First-principles data

- AlZnCd₂Si₂As₅Se (space group No. 1): HSEsol, of the electrons alone, at long wavelengths birefringence 0.076, optical index n 3.015
- LiBa3GaP2H2S (space group Pmm2), (103) surface: r²SCAN (remark: may be polar) surface energy γ 0.53 J/m2
- Ni₃CoH₆ (space group No. 1): r²SCAN rigidity modulus 32 GPa, Young's modulus (Y) 87 GPa
- Nb₃TiTe₃I₅ (space group No. 8): HSE06 computed band-gap energy 1.09 eV
- Cd₃Ag₆As₄S₁₂ (space group No. 146), temperature: 300: Boltzmann equation in PET-MAD, on a structure that the potential relaxed and DFT didn't mean ratio of phonon linewidth to phonon frequency at room temperature from the Boltzmann equation with MLIP force constants 11.32 %
- BeSiP₂ (space group No. 122), temperature: 300: Boltzmann equation in PET-MAD, on a structure that the potential relaxed and DFT didn't average lattice thermal conductivity at room temperature from the Boltzmann transport equation with a machine-learned potential 127.00 W/m-K, phonon thermal conductivity in the direction of highest conductivity at room temperature from Boltzmann transport calculations with an ML potential 130.22 W/m-K, lattice thermal conductivity along the least conductive direction at room temperature (BTE, machine-learned potential) 120.56 W/m-K, ratio of maximum to minimum directional lattice thermal conductivity at room temperature from the Boltzmann transport equation with a machine learning interatomic potential 1.08, directionally averaged lattice thermal conductivity κL of the isotopically pure crystal at room temperature from the phonon BTE with an ML potential 129.22 W/m-K, mean ratio of phonon linewidth to phonon frequency at room temperature from the Boltzmann equation with MLIP force constants 0.25 %
- Pb₃In₄Hg₂ (space group No. 164): r²SCAN volume 27.9 Å³/atom
- Sn₄In(202̄1) surface (space group No. 191): r²SCAN surface energy γ 0.40 J/m2
- HfPd₂S₄ (space group No. 88): r²SCAN volume 17.9 Å³/atom
- UInBa₂S₆ (space group No. 14): r²SCAN lowest optical phonon frequency 39 1/cm
- MgSb₂S₄ (space group No. 62): r2SCAN+rVV10 bulk elastic modulus 37 GPa
- Ti₄MgS₇ (space group No. 164): r2SCAN+rVV10 (remark: the magnetic order is undecided) magnetic moment 0.00 μ_B/atom
- CuTlO (space group No. 76): HSE06 computed band-gap energy 1.46 eV
- alpha-Zr₅Si₄(111) surface: r²SCAN surface energy γ 2.05 J/m2
- Ga₂TlRbTe₃ (space group No. 12): r2SCAN+rVV10 magnetic moment 0.00 μ_B/atom
- Be₁₃ZnS₁₅ (space group No. 156): r²SCAN magnetic moment 0.00 μ_B/atom
- Be₂NiCo(100) surface (space group No. 225), spin polarization neglected: r²SCAN surface energy γ 2.99 J/m2
- V₄Ta₂O₉ (space group No. 165), temperature: 300: Boltzmann equation in the hybrid HSE06 (remark: without scattering by spins) orientationally averaged κph at room temperature from the BTE with HSE06 force constants 11.38 W/m-K, LTC in the most thermally resistive direction at room temperature from the phonon Boltzmann equation at the HSE06 level 10.00 W/m-K, κL,max/κL,min at room temperature (HSE06, BTE) 1.21
- InCuTe₂ (space group No. 122): HSE06+D3 volume 29.0 Å³/atom [experiment: volume 29.33 Å³/atom (diffraction)]
- PdNiCa₂O₆ (space group No. 12): DD-RSH-CAM with spin-orbit coupling computed band-gap energy 2.43 eV
- AgScTe2 (space group P-421m): strained cells' levels (r2SCAN, without spin-orbit coupling) electron DP constant 0.9 eV
- Ba6SrBi3F8 (space group Pbam): r2SCAN+rVV10 volume 25.7 Å³/atom
- SnPbS₂ (space group No. 14), temperature: 300: r2SCAN+rVV10 largest principal value of the r2SCAN BTE lattice thermal conductivity tensor at room temperature 1.62 W/m-K, mean κ_lat at room temperature with no phonon–isotope scattering (r2SCAN phonon BTE) 1.33 W/m-K, four-phonon contribution to the total scattering rate of heat-carrying phonons at room temperature (BTE, r2SCAN) 8.8 %, Λ at κ_cum/κL = 0.5 (r2SCAN phonon BTE, 300 K) 20.9 nm, a-axis lattice thermal conductivity at room temperature (r2SCAN, phonon BTE) 1.62 W/m-K, b-axis κl at room temperature obtained by solving the BTE with the r²SCAN functional 1.45 W/m-K [experiment: SnPbS2 (alloy, Pnma): thermal conductivity 1.16 W/(m K) (in the basal plane, 295 K)]
- Re₅TiO₁₈(101̄0) surface (space group No. 164): r²SCAN surface energy γ 0.30 J/m2
- Bi₂MgSr₂ (space group No. 36), temperature: 300, mass of: Mg, mass: 112.4: Boltzmann equation in r2SCAN+rVV10, with Mg's mass set to 112.4 average lattice thermal conductivity at room temperature (BTE, r2SCAN) with the atomic mass of one element changed 1.20 W/m-K, lattice thermal conductivity along the most conductive direction at room temperature (BTE, r2SCAN, atomic mass of one element changed) 1.59 W/m-K, smallest principal component of the lattice thermal conductivity tensor at room temperature from the Boltzmann transport equation with r²SCAN and a modified mass for one element 0.90 W/m-K, κL,max/κL,min at room temperature (r²SCAN, BTE, mass of one element modified) 1.77, κ_lat (avg., isotopically pure, 300 K, r2SCAN-BTE, mass of one element modified) 1.21 W/m-K, mean fractional linewidth ⟨Γ/ω⟩ at room temperature from the phonon BTE (r2SCAN, one element assigned a different mass) 1.92 %
- ZrTiRu2Rh2Al2 (space group R-3m): HSE06 magnetic moment 0.00 μ_B/atom
- Ti₅O₈ (space group No. 12): r²SCAN rigidity modulus 98 GPa, Young's modulus (Y) 247 GPa
- CaBi2O4 (space group C2/c): r2SCANh electronic contribution to the dielectric constant 4.27, lowest optical phonon frequency at Γ 32 1/cm, top of the phonon spectrum at Γ with the LO–TO correction applied 678 1/cm
- MgCoGaO4 (space group P4122), temperature: 300: Boltzmann equation in PET-MAD, on a structure that the potential relaxed and DFT didn't average lattice thermal conductivity at room temperature from the Boltzmann transport equation with a machine-learned potential 26.63 W/m-K, phonon thermal conductivity in the direction of highest conductivity at room temperature from Boltzmann transport calculations with an ML potential 30.36 W/m-K, lattice thermal conductivity along the least conductive direction at room temperature (BTE, machine-learned potential) 24.76 W/m-K, ratio of maximum to minimum directional lattice thermal conductivity at room temperature from the Boltzmann transport equation with a machine learning interatomic potential 1.23, directionally averaged lattice thermal conductivity κL of the isotopically pure crystal at room temperature from the phonon BTE with an ML potential 26.88 W/m-K, mean ratio of phonon linewidth to phonon frequency at room temperature from the Boltzmann equation with MLIP force constants 0.88 %
- NiTe₂O₅ (space group No. 62): r2SCAN+U magnetic moment 0.00 μ_B/atom
- NbGeAs (space group P4/nmm): r²SCAN bulk elastic modulus 148 GPa
- NaBiTeSe (space group R-3m): strained cells' levels (r2SCAN, without spin-orbit coupling) hole deformation potential 1.5 eV